First-principles data

* Hf2TiS3Se3 in R3, rhombohedral: r2SCAN+rVV10 (remark: without LO-TO splitting) highest-frequency Γ mode without LO–TO splitting 321 cm⁻¹
* LuGa2AlO6 in R-3, rhombohedral: GGA-PBEsol (remark: without LO-TO splitting) highest-frequency Γ mode without LO–TO splitting 677 cm⁻¹
* CaHfO3 in Cmcm: MACE-MPA-0 (machine-learned potential) (remark: without LO-TO splitting) highest-frequency Γ mode without LO–TO splitting 733 cm⁻¹
* Al2Ga3BP6 in Pmm2, orthorhombic: PET-MAD-S 1.6 (machine-learned potential) (remark: without LO-TO splitting) highest-frequency Γ mode without LO–TO splitting 644 cm⁻¹
* CaHg2Zn2S5 in R3m, rhombohedral: GGA-PBEsol (remark: without LO-TO splitting) highest-frequency Γ mode without LO–TO splitting 356 cm⁻¹
* Ca2Nb2O7 in Cmc21, orthorhombic, lattice fixed to that of Sr2Nb2O7: GGA-PBEsol (remark: without LO-TO splitting) highest-frequency Γ mode without LO–TO splitting 851 cm⁻¹
* Sn3C3Si2 in P3m1: GGA-PBEsol (remark: without LO-TO splitting) highest-frequency Γ mode without LO–TO splitting 626 cm⁻¹
* KNaO in P4/nmm: GGA-PBEsol (remark: without LO-TO splitting) highest-frequency Γ mode without LO–TO splitting 329 cm⁻¹
* Ba2CaTe3 in P-3m1: PET-OMAD-S (machine-learned potential) (remark: without LO-TO splitting) highest-frequency Γ mode without LO–TO splitting 186 cm⁻¹
* WC-type TaC, sheared by +1.12% between the [11-20] and [1-100] axes: GGA-PBEsol (remark: without LO-TO splitting) highest-frequency Γ mode without LO–TO splitting 523 cm⁻¹
* AgAsSe in Pnma, orthorhombic: GGA-PBEsol (remark: without LO-TO splitting) highest-frequency Γ mode without LO–TO splitting 257 cm⁻¹
* RaS2 in C2/c, -0.8% biaxial strain in the (001) plane: HISS (remark: without LO-TO splitting) highest-frequency Γ mode without LO–TO splitting 519 cm⁻¹
* fct FePt: r²SCAN (remark: without LO-TO splitting) highest-frequency Γ mode without LO–TO splitting 240 cm⁻¹
* MoCr7 in I4/mmm, tetragonal, (001)-plane biaxial strain: +2%: r²SCAN (remark: without LO-TO splitting) highest-frequency Γ mode without LO–TO splitting 341 cm⁻¹
* ZrRhAl2 in P4/mmm: optB88-vdW (remark: without LO-TO splitting) highest-frequency Γ mode without LO–TO splitting 329 cm⁻¹
* AgAlSnS4 in I-4, tetragonal: SevenNet-l3i5 (machine-learned potential) (remark: without LO-TO splitting) highest-frequency Γ mode without LO–TO splitting 419 cm⁻¹
* YV2Sn2 in I4/mmm: r²SCAN (remark: without LO-TO splitting) highest-frequency Γ mode without LO–TO splitting 263 cm⁻¹
* LiNa2BiBr6 in R3, rhombohedral: PET-MAD-S 1.6 (machine-learned potential) (remark: without LO-TO splitting) highest-frequency Γ mode without LO–TO splitting 211 cm⁻¹
* In4Al2AsPSb4 in C2, monoclinic, under an applied pressure of 2 GPa: r²SCAN (remark: without LO-TO splitting) highest-frequency Γ mode without LO–TO splitting 354 cm⁻¹
* LaAuCo2 in R3m, rhombohedral: GGA-PBEsol (remark: without LO-TO splitting) highest-frequency Γ mode without LO–TO splitting 247 cm⁻¹
* MgHg4STe4 in I-4m2, tetragonal, (001)-plane biaxial strain: -1.5%: GGA-PBEsol (remark: without LO-TO splitting) highest-frequency Γ mode without LO–TO splitting 274 cm⁻¹
* AlTeSe in P1, triclinic, lattice fixed to that of ScTeSe: GGA-PBEsol (remark: without LO-TO splitting) highest-frequency Γ mode without LO–TO splitting 367 cm⁻¹
* Cd2Hg2ZnS5 in R3m, rhombohedral, (0001)-plane biaxial strain: +0.75%: Stillinger-Weber (force field) (remark: without LO-TO splitting) highest-frequency Γ mode without LO–TO splitting 440 cm⁻¹
* chalcopyrite CuAlS2 in I-42d, +3% biaxial strain in the (110) plane, other dimensions held: HSE (remark: without LO-TO splitting) highest-frequency Γ mode without LO–TO splitting 412 cm⁻¹ [lab value: unstrained CuAlS2 (I-42d): highest zone-centre phonon 446 cm⁻¹ (single crystal, 300 K, Raman scattering)]